## InTe (space group No. 160), (0001) biaxial strain, ε = -4.5%
r2SCAN+D3(BJ) results
V/N: 34 Å^3/atom
experiment: unstrained InTe (Fm-3m): volume 29.22 Å³/atom (diffraction)

## B4P3Sb (space group Amm2), +0.75% uniaxial strain along [100]
r2SCAN meta-GGA results
strain energy: 0.714 meV per atom
uniaxial stress σ (positive in tension): 2.429 GPa

## zinc-blende ZnTe
GGA-PBEsol results
V/N: 28 Å^3/atom
experiment: volume 28.22 Å³/atom (diffraction)

## AgCuSc2Se4 (space group No. 121)
HISS+SOC results
theoretical VBM–CBM gap: 2.7 eV

## Mg3Cd2O5 (space group No. 166)
GGA-PBEsol results
theoretical lowest direct bandgap: 1.734 eV

## RbPbSbBr6 (space group No. 149)
GGA-PBEsol results
heat of formation: -1.1 eV atom⁻¹

## Y2GeO5 (space group Cmc21), +1% biaxial strain in the (001) plane
r2SCAN meta-GGA results
a-axis length: 15.01 Å
length of lattice vector b: 5.526 Å
c-axis length: 5.241 Å
density: 5.050 g/cm³
average distance from each atom to its closest neighbor: 1.966 Å
shortest Y nearest-neighbour distance: 2.185 Å
experiment: unstrained Y2GeO5 (phase not stated): density 4.83 g/cm³

## TiMo2SnS8 (space group No. 10)
r2SCAN+D3(BJ) results
mean density of states in a window of roughly ±0.4 eV centred on EF: 0.391 states/eV per atom
spin polarization near the Fermi level: 44.58 %
highest zone-center phonon frequency of the computed cell: 370.1 cm⁻¹
largest local spin magnetic moment μ_spin: 1.220 μB

## As4Se5 (space group P21/m)
M11-L results
theoretical VBM–CBM gap: 1.7 eV

## NiAs-type NbS (space group P63/mmc), -2% uniaxial strain along [1-100]
GGA-PBEsol results
mean density of states in a window of roughly ±0.2 eV centred on EF: 0.640 states/eV per atom
average band velocity magnitude at EF: 5.298 10⁵ m/s
strain energy: 3.256 meV per atom
uniaxial stress σ (positive in tension): -3.667 GPa

## AlB2N3 (space group No. 119), (001) biaxial strain, ε = +0.5%
DFT-LDA results
V/N: 7 Å^3/atom

## In2Al3As2Sb3 (space group No. 160)
PET-OMat-S (machine-learned potential) results
heat of formation: -0.2 eV atom⁻¹

## Rb2ZrCl2I4 (space group C2/m), +1.5% biaxial strain in the (001) plane
HSE06 hybrid DFT results
theoretical lowest direct bandgap: 3.025 eV
strain energy: 1.022 meV per atom
mean in-plane normal stress in the tension-positive convention: 0.265 GPa

## AgAlGeSe2S2 (space group No. 5)
DFT-LDA results
heat of formation: -0.5 eV atom⁻¹

## Pt3Ni3Ge2Si (space group No. 189)
GGA-PBEsol results
lowest optical-branch frequency at the BZ center (negative for an imaginary mode): 76.64 cm⁻¹
phonon-limited in-plane resistivity ρab at 300 K: 25.92 μΩ·cm
phonon-limited resistivity along the c axis at 300 K: 20.88 μΩ·cm
electron-phonon coupling strength λ: 0.296
electronic mean free path at T = 300 K: 8.450 nm

## LaHf2CoIr (space group Cmcm)
GGA-PBEsol results
lowest optical-branch frequency at the BZ center (negative for an imaginary mode): 41.95 cm⁻¹